DFT results

PET-OMat-S (machine-learned potential) predicts that AlSnGe2C3N (space group Pm) has an atomic volume of 13 Å^3/atom.
r2SCAN+D3(BJ) predicts that Bi2S2Te (space group Cm, No. 8) has an atomic volume of 29 Å^3/atom.
TM gives GeHf3O8 (space group P2/m) an atomic volume of 12 Å^3/atom.
DFT-PBEsol gives Al3NbRh2 (space group P4/mmm, No. 123) (+2% biaxial strain in the (001) plane) an atomic volume of 14 Å^3/atom.
DFT (r2SCAN) gives Rb2AuCuSe2 (space group C2/m) an atomic volume of 34 Å^3/atom.
PET-MAD-S 1.6 (machine-learned potential) predicts that Na4ZnAs2 (space group R-3m) has an atomic volume of 26 Å^3/atom.
hybrid DFT (HSE06) gives Mg2YLu2In (space group P3m1) an atomic volume of 26 Å^3/atom.
hybrid DFT (HSE06) gives Mo2C (space group P-31m) an atomic volume of 12 Å^3/atom.
optB88-vdW predicts that Bi2CsF7 (space group Cmmm, No. 65) (+1.5% uniaxial strain along [001]) has an atomic volume of 20 Å^3/atom.
hybrid DFT (HSE06) gives Li2MgPbSSe3 (space group P1, No. 1) an atomic volume of 25 Å^3/atom.
DFT (r2SCAN) gives ilmenite NiTiO3 (space group R-3) (remark: not the ground state) an atomic volume of 10 Å^3/atom. Experimentally, it has a volume of 10.08 Å³/atom (diffraction).
DFT (LDA) predicts that BrClLuScTe2 (space group Pmm2, No. 25) (+1.5% biaxial strain in the (001) plane) has an atomic volume of 30 Å^3/atom.
DFT (r2SCAN) predicts that dimagnesium silicate (space group P-3m1, No. 164) (+2% biaxial strain in the (0001) plane) has an atomic volume of 11 Å^3/atom. As measured, unstrained Mg2SiO4 (Pnma) has a volume of 10.37 Å³/atom (295 K, diffraction).
rVV10 gives BCZr2 (space group Amm2, No. 38) an atomic volume of 13 Å^3/atom.
DFT (LDA) predicts that Pt3Si (space group Pm-3m) has an atomic volume of 14 Å^3/atom.
AFQMC gives zinc-blende CdS (space group F-43m) an atomic volume of 25 Å^3/atom. In the lab, it shows a volume of 24.81 Å³/atom (diffraction).
r2SCAN+D3(BJ) gives AlMg6Zn (space group Pm-3, No. 200) an atomic volume of 20 Å^3/atom.
DFT (LDA) predicts that Ge3Si8Sn (space group P3m1, No. 156) has an atomic volume of 22 Å^3/atom.
WC gives ordered SnS0.75Se0.25 (space group Pmmm, No. 47) an atomic volume of 25 Å^3/atom.
r2SCAN+D3(BJ)-ATM predicts that Po2Rb3SeTaTe (space group Cm, No. 8) has an atomic volume of 42 Å^3/atom.
HISS predicts that Ga4NP2Sb (space group P3m1, No. 156) (+2% uniaxial strain along [1-100]) has an atomic volume of 20 Å^3/atom.
DFT (LDA) predicts that InSbSn (space group P63mc, No. 186) (-2.4% uniaxial strain along [0001]) has an atomic volume of 28 Å^3/atom.
hybrid DFT (HSE06) gives Cd2MnSe3 (space group P63mc, No. 186) (remark: not the ground state) an atomic volume of 28 Å^3/atom.
DFT-PBEsol gives FeV2 (space group P-3m1, No. 164) (at 5 GPa) an atomic volume of 11 Å^3/atom.